Calculated properties

Task: estimate the HSE result for SrPt2CuGa in I-4m2.
Answer: theoretical E_gap 0.00 eV

Q: What does HSE give for PdIn2 in I4/mcm?
A: The theoretical E_gap is 0.00 eV.

Task: estimate the HSE03 result for the (110) surface of Nb5Mo4Al in P4/mmm (4.6 Å film).
Answer: theoretical E_gap 0.00 eV

Task: estimate the HSE result for Heusler TiFe2Sn.
Answer: theoretical E_gap 1.66 eV

Task: estimate the HSE result for a slab model of the (001) surface of La5P4As (about 11 Å thick ({110} on the underlying cubic axes), with Ce for the outermost La).
Answer: theoretical E_gap 0.00 eV

Q: What does GGA-PBEsol give for tetragonal CuIn2AsS2 in I-4m2?
A: The theoretical E_gap is 0.00 eV.

Q: What does HSE give for a (001)-oriented monoclinic SnNb2O6 surface in C2/c (5.6 Å film) (remark: doubtful: the cells may differ in a second way, such as a distortion that only some of them made, so their differences needn't come from the stated change)?
A: The theoretical E_gap is 4.15 eV.
In experiments on bulk SnNb2O6 (C2/c), the band gap is 2.4 eV.

Q: What does GGA-PBEsol give for trigonal NdAl2Ge2 in P-3m1?
A: The theoretical E_gap is 0.00 eV.

Q: What does HSE give for triclinic In4Ga3Te6Se in P-1?
A: The theoretical E_gap is 0.00 eV.

Q: What does HSE give for rhombohedral InAl3N4 in R3m?
A: The theoretical E_gap is 2.53 eV.

Task: estimate the HSE result for a (11-20)-oriented trigonal SrRh2O6 surface in P-31m (5.2 Å film).
Answer: theoretical E_gap 2.00 eV

Task: estimate the GGA-PBEsol result for the (111) surface of K2VBr6 in Fm-3m (17.6 Å film).
Answer: theoretical E_gap 0.00 eV

Q: What does HSE give for tetragonal MnCoFe3Ni3 in I4mm?
A: The theoretical E_gap is 0.00 eV.

Task: estimate the HISS result for cubic Rb2MnI6 in Fm-3m.
Answer: theoretical E_gap 0.00 eV

Q: What does HSE give for the (11-20) surface of InGaAl3Sb5 in R3m (8.8 Å film)?
A: The theoretical E_gap is 1.28 eV.

Task: estimate the HSE06+D3 result for a 2D slab of orthorhombic SiS in Cmc2_1 (2 layers).
Answer: theoretical E_gap 0.98 eV

Task: estimate the GGA-PBEsol result for a slab model of the (110) surface of PtHg (about 8 Å thick, with Ag for the outermost Hg).
Answer: theoretical E_gap 0.00 eV

Q: What does r2SCAN+SOC give for a (10-10)-oriented hexagonal Ti2Ge surface in P-62m (17.9 Å film)?
A: The theoretical E_gap is 0.00 eV.

Q: What does HSE give for the (001) surface of ScZrCoSi2 in C2/m (8.2 Å film)?
A: The theoretical E_gap is 0.00 eV.

Task: estimate the r2SCAN-L result for orthorhombic B4PN3 in Imm2.
Answer: theoretical E_gap 1.69 eV

Q: What does HSE give for a (100)-oriented orthorhombic CrB surface (8.7 Å film)?
A: The theoretical E_gap is 0.00 eV.
Measurements on bulk CrB (orthorhombic, Bf type, Cmcm) find a band gap of 0 eV (metallic, no gap).

Task: estimate the B3PW91 result for SiC2N4 in Pn-3m.
Answer: theoretical E_gap 6.00 eV

Q: What does N12-SX give for monoclinic TiSn3S8 in P2/m?
A: The theoretical E_gap is 1.20 eV.

Q: What does GGA-PBEsol give for monoclinic Ga8AsP3Sb4 in C2/m?
A: The theoretical E_gap is 0.00 eV.

Q: What does LDA give for a (100) film of SrB2C2 (about 8 Å thick ({110} on the underlying tetragonal axes))?
A: The theoretical E_gap is 0.63 eV.

Q: What does HSE give for the (110) surface of CaLa4Zn5 in P4/mmm (7.8 Å film)?
A: The theoretical E_gap is 0.00 eV.

Q: What does HSE give for NdScO4 in Cm?
A: The theoretical E_gap is 4.67 eV.

Task: estimate the HSE result for monoclinic Hf7ZrSi2C4 in Cm.
Answer: theoretical E_gap 0.00 eV

Task: estimate the rVV10 result for NiTa2S6 in C2/m.
Answer: theoretical E_gap 0.00 eV

Q: What does LDA give for a (100)-oriented orthorhombic Ti3Zn2Ga surface in Cmmm (7.9 Å film)?
A: The theoretical E_gap is 0.00 eV.

Q: What does rMS-RPBEl give for the (100) surface of La2NTe in P4/nmm (9.4 Å film)?
A: The theoretical E_gap is 0.00 eV.

Task: estimate the rev-vdW-DF2 result for Sr2InSn in P21/m.
Answer: theoretical E_gap 0.00 eV